First-principles data

Crystal & Symmetry & Case & experiment & Method & Remark & Result \\
\hline
ScLuO$_{3}$ & R-3c & at the lattice parameters of YLuO$_{3}$ & - & LDA & - & theoretical lowest direct band-gap energy E$_{dir}$ 2.609 eV \\
BaSr$_{3}$Pt$_{4}$Te$_{4}$ & C2/m & +0.5% strain applied along the [010] axis & - & HSE06 & - & cell volume per atom 27 Å3/atom \\
FeIr3 & Pm-3m & - & - & HSE06 & - & net magnetization 1.0 μB per atom \\
Pb5HgS6 & C2/m & +1.6% biaxial strain in the (001) plane & - & HSE06 & - & cell parameter a 7.378 Å; cell length b 12.60 Å; lattice parameter c 7.212 Å; crystal density 7.565 g cm⁻³; mean nearest-neighbour (NN) spacing 2.831 Å; minimum first-shell coordination distance d$_{min}$ of Pb 2.841 Å \\
Mn$_{3}$WO$_{6}$ & R-3 & -1% strain applied along the [11-20] axis & - & PBEsol & not the ground state; doubtful: the gap is so narrow that the bands may be inverted & hole conductivity effective mass (directional harmonic mean) 1.860 m_0 \\
Pt$_{5}$Al$_{3}$ & Cmmm & - & Pt5Al3 (Pbam): formation enthalpy -704 kJ/mol (quoted from the de Boer and Pretorius compilations) & PBEsol & - & formation energy from the elements -0.9 eV atom⁻¹ \\
Cr2P & Fm-3m & - & - & r2SCAN & - & net magnetization 2.1 μB per atom \\
Ag$_{2}$FeCuP$_{2}$O$_{8}$ & P-4 & - & - & PBEsol+DMFT & - & theoretical energy gap 2.7 eV \\